First-principles data

trigonal barium silicide [No. 164]; PBE; volume 25.6 Å³/atom; vs experiment: volume = 25.20 Å³/atom (diffraction)
wurtzite cadmium(II) selenide, +2.4% biaxial strain in the (0001) plane, other dimensions held; PBE (remark: without LO-TO splitting); highest zone-center phonon frequency 164 cm-1
GaBP2 [No. 160]; SevenNet-0 (machine-learned potential) (remark: without LO-TO splitting); highest zone-center phonon frequency 595 cm-1
AsTe [No. 225], +1% biaxial strain in the (001) plane; PBEsol (remark: without LO-TO splitting); highest zone-center phonon frequency 149 cm-1
orthorhombic TiNiSi [No. 62], +1.5% biaxial strain in the (001) plane; CHGNet 0.3.0 (machine-learned potential); energy relative to the unstrained cell 1.207 meV/atom; mean in-plane stress, positive in tension 1.280 GPa
nickeline (NiAs) [P63/mmc], at 2.5 GPa; PBEsol; change in volume -1.544 %
InAlAsSb [No. 156], -0.5% uniaxial strain along [11-20]; PBEsol; lattice constant a 4.295 Å; lattice constant c 7.142 Å; density 4.942 g/cm³; mean distance to the nearest neighbour 2.608 Å; shortest distance from Al to its first shell of neighbours 2.563 Å; longest distance from Al to its first shell of neighbours 2.667 Å
SnSi4C5 [P3m1]; PBE+D3(BJ) (remark: doubtful: it includes the strain energy of another functional's geometry); formation energy 0.01 eV/atom
KNbO3 (potassium metaniobate) [No. 221]; PBEsol; density 4.743 g/cm³; mean distance to the nearest neighbour 2.155 Å; lattice constant a 3.980 Å; vs experiment: density = 4.634 g/cm³ (cubic perovskite, calculated from crystal structure), a = 4.018 Å (cubic perovskite)
YNiC2 [No. 38], -1% biaxial strain in the (001) plane; PBEsol; volume 11.7 Å³/atom
PtNi3Al4 [No. 123], +2.4% biaxial strain in the (001) plane, other dimensions held; r2SCAN; density of states at the Fermi level 0.415 states/eV per atom
FeCoB2 [No. 119]; WC; net magnetic moment 0.40 μB/atom
WGe2SiO8 [P3]; PBEsol; density 3.321 g/cm³; mean distance to the nearest neighbour 1.714 Å; lattice constant a 5.237 Å; lattice constant c 10.22 Å; mean distance from the W site to its 4 nearest neighbours 1.791 Å
ZnSiN2 (zinc silicon nitride) [No. 156]; HSE06@PBE; theoretical band gap 2.07 eV
HfSSe [P3m1]; PBE+D3(BJ); lattice constant a 3.661 Å; lattice constant c 5.935 Å; density 6.979 g/cm³; mean distance to the nearest neighbour 2.583 Å
NbMo3As4 [No. 6], +1% biaxial strain in the (001) plane, other dimensions held; PET-MAD-S 1.6 (machine-learned potential); energy relative to the unstrained cell 2.956 meV/atom; mean in-plane stress, positive in tension 2.776 GPa